First-principles data

When MgZrAlB$_6$ (Pbam) is calculated with r²SCAN, the volume is 9.4 Å³ per atom.
We ran r²SCAN+rVV10 on MgSc$_2$S$_3$ (Immm) and found that its width of the clear window above the lowest plasmon is 1.23 eV, its width of the hyperbolic range of photon energy is 0.00 eV, its chroma C* is 68, its lightness L* is 66, its redness a* is 11 and its yellowness b* is 67.
When cubic perovskite SrNbO$_3$ is calculated with r²SCAN, the volume is 13.2 Å³ per atom. In experiments on SrNbO3 (Pnma), the volume is 13.07 Å³/atom (diffraction).
We ran r²SCAN on the Ba$_9$La$_2$Ti$_{12}$O$_{36}$ (110) surface (Cm) and found that its surface energy is 0.97 J/m².
We ran r²SCAN+rVV10 on HgCdZn (C2/c) and found that its formation energy is 0.03 eV per atom.
We ran Boltzmann equation in r²SCAN+U on VO (Pmmn) and found that its share of the lattice thermal conductivity that is tunnelling between modes in r2SCAN+U at 300 K is 0.00 % and its mean width of the phonons, as a share of their frequency, in r2SCAN+U at 300 K is 0.5 %.
When PrAc$_2$RhO$_7$ (Cmcm) is calculated with r²SCAN (remark: 4f moments left out; the magnetic order is undecided), the largest atomic moment is 0.87 μB, the magnetisation is 0.14 T and the lead of parallel spins over the best other order is 1 meV per magnetic atom.
We ran BSE on r²SCAN on Ag$_9$Si$_2$O$_8$(NO$_3$) (P1) and found that its linear dichroism of the N K edge is 20.16 Mb and its depth of the N K edge's first peak under the conduction band by the Bethe-Salpeter equation is 2.8 eV.